First-principles data

Formula	Symmetry	Case	Theory	Remark	Mean atomic volume [Å³/atom]	lab value
FeMn4	I4/m	at 8 gigapascals	PET-OMat-S (machine-learned potential)	-	10.6	-
Zr2AuAg	P4/mmm	-	r2SCAN	-	19.7	-
CsCl-type AuMg	-	+2.25% isotropic strain within the (001) plane	WC	-	17.9	unstrained AuMg (Pm-3m): volume 17.48 Å³/atom (diffraction)
LaScNi4In2	P-6m2	-	r2SCAN	-	17.7	-
AuGaSSe	R3m	-	HSE06+D3(BJ)	-	22.8	-
radium oxide	P6_3/mmc	-	r2SCAN-L	-	22.6	-
RbHgScF6	P312	-	PBEsol	-	19.2	-
Co2NiSi3P6	C2	-2.4% isotropic strain within the (010) plane	HSE06	-	15.9	-
TlO3Cl	R3m	-	TM	-	16.2	-
Cd5Se3Te2	Imm2	-	HSE06	-	31.4	-
In2AlP2As	P3m1	+0.5% isotropic strain within the (0001) plane	GFN1-xTB (tight binding)	-	24.6	-
Ge2AsP	I41md	-	HISS	-	18.7	-
CoPt3Al4	R3	at 3 gigapascals	EAM (force field)	-	14.5	-
BaZn2O3	Immm	-	LDA	-	12.7	-
Sn2GeSi	R3m	-1.5% isotropic strain within the (0001) plane	LDA	-	26.8	-
Mg2SiTeSe3	Cm	-	PBEsol	-	28.2	-
MgHgZnSe3	P3m1	-1% biaxial strain in the (11-20) plane	HSE06	-	26.0	-
ScZr3C	Pm-3m	-	PET-OMAD-S (machine-learned potential)	-	19.2	-
zirconium monosulfide	P-62m	-	BLYP	-	21.1	ZrS (P4/nmm): volume 19.88 Å³/atom (diffraction)
ScSnTe	P4/nmm	-1% isotropic strain within the (001) plane	LDA	-	23.0	-
dibarium nitride	P4/nmm	-	SevenNet-l3i5 (machine-learned potential)	-	44.3	Ba2N (R-3m): volume 35.03 Å³/atom (293 K, diffraction)
LiYCl4	C2/m	ε_[010] = -1%, uniaxial	r2SCAN+D3(BJ)-ATM	-	25.0	-
AlBN2	P-4m2	at 5 gigapascals	r2SCAN	-	7.9	-
InGaN2	I-42d	-0.5% isotropic strain within the (001) plane	GFN1-xTB (tight binding)	-	14.7	-
HfCu3S4	P-43m	-	HSE12s+SOC	-	22.9	-
SrGeP2O8	C2/m	-	PBEsol	-	12.2	SrGeP2O8 (C2/c): volume 12.17 Å³/atom (293 K, diffraction)
Zr6WPt	I4/mmm	-	r2SCAN	-	20.7	-
BaSiS3	C2/m	-	MACE-MPA-0 (machine-learned potential)	-	26.8	-
BaSrBiTaO6	R3	-	PBEsol	-	15.2	-
MgScZr2N	P4/mmm	-	PBEsol	-	17.9	-
HfZrGe2O8	I-4m2	-	PBEsol	-	11.7	-
Zr2TiMnAl3	P6mm	-	SevenNet-l3i5 (machine-learned potential)	doubtful: this method may have relaxed the cell to another structure than the given one	17.8	-